Computed values

crystal & symmetry & system & functional & remark & result & experiment \\
\hline
HoFeAl₅ & P4/mmm, #123 & - & PBEsol+DMFT at 600 K with a fixed double counting & 4f levels left out; 4f moments left out & percentage of magnetic-ion-derived states at the poorer edge of the DMFT gap E_g, reported as 0 if E_g is zero or set by a wide band 0.00 %; mean persistent Fe moment (DMFT) 0.31 Bohr magnetons & - \\
Li4SnSe4 & Pnma & - & G0W0@r²SCAN & - & offset of the lowest direct bandgap above the fundamental bandgap in one-shot GW before excitonic corrections 0.05 eV & - \\
Mn₂Fe₃W(PO₄)₆ & R3, #146 & - & r²SCAN+U & - & density 3.81 g/cm^3; energy relative to the most stable decomposition products 15 meV atom⁻¹ & - \\
Sr2Cu2VF12 & P-1 & - & r²SCAN+U & - & heat of formation -3.05 eV atom⁻¹ & - \\
RbGa₃ & I4̄m2, #119 & - & r2SCAN meta-GGA & - & density 4.95 g/cm^3; energy relative to the most stable decomposition products -46 meV atom⁻¹; E_coh 2.54 eV atom⁻¹ & - \\
PdPtGe & P4/nmm, #129 & - & r2SCAN meta-GGA & - & net spin moment 0.00 μ_B/atom & - \\
Fe₂MnSi & Fm3̄m, #225 & (110) slab & r2SCAN meta-GGA & - & surface formation energy 2.29 J/m2 & - \\
MgHf2N3 & Pnma & (101) surface & r2SCAN meta-GGA & - & surface formation energy 1.76 J/m2 & - \\
NaMgAs & P4/nmm, #129 & - & r²SCAN+rVV10 & - & mean atomic volume 22.6 Å³/atom & volume = 23.18 Å³/atom (diffraction) \\
TiV₂O₄ & Fd3̄m, #227 & - & PBE0 & - & calculated minimum direct band gap 3.03 eV; density 4.63 g/cm^3; energy relative to the most stable decomposition products -11 meV atom⁻¹ & - \\
delafossite SmCuO₂ & - & - & derived from DFT (r²SCAN) & 4f levels left out & r2SCAN mean-field band gap underlying one-shot GW 2.77 eV & - \\
MgCdO2 & Pna21 & - & r2SCAN meta-GGA & - & density 5.06 g/cm^3; E_coh 4.14 eV atom⁻¹ & - \\
AgGaMo₂O₈ & C2/c, #15 & - & r2SCAN meta-GGA & - & heat of formation -1.85 eV atom⁻¹ & - \\
LaVOTe₂ & C2/m, #12 & - & r²SCAN+rVV10 & - & heat of formation -1.91 eV atom⁻¹ & - \\
FeCoSi₂ & P2₁, #4 & - & r2SCAN meta-GGA & - & calculated VBM–CBM gap 0.00 eV & - \\
Pt₁₂Si₅ & I4/m, #87 & (112) slab & r2SCAN meta-GGA & - & surface formation energy 1.41 J/m2 & - \\
YBiO4 & P2/c & - & r2SCAN meta-GGA & - & net spin moment 0.00 μ_B/atom & - \\
Mn₂FeNbO₆ & R3, #146 & - & r²SCAN+U, by a search for non-collinear orders & - & net magnetic moment (non-collinear calculation) 0.00 μB per formula unit & - \\
Mn₂Fe₃Ge & P2/c, #13 & - & r2SCAN meta-GGA & - & mean atomic volume 12.1 Å³/atom & - \\
Cs₂Ca₃I₈ & C2/m, #12 & - & derived from DFT (r²SCAN) & - & r2SCAN mean-field band gap underlying one-shot GW 4.48 eV & - \\
cubic AlP & - & - & r²SCAN+rVV10 & - & shear modulus of elasticity 51 GPa; Young's modulus (Y) 129 GPa & - \\
HfCo₂B₂ & I4/mmm, #139 & (001) slab, no spin & r2SCAN meta-GGA & - & surface formation energy 2.91 J/m2 & - \\
Li₅Fe₄Si₆O₂₀ & P1, #1 & - & r²SCAN+U & - & bulk modulus B_0 79 GPa & - \\
LuFe2 & P63/mmc & - & r2SCAN meta-GGA & - & heat of formation -0.04 eV atom⁻¹ & - \\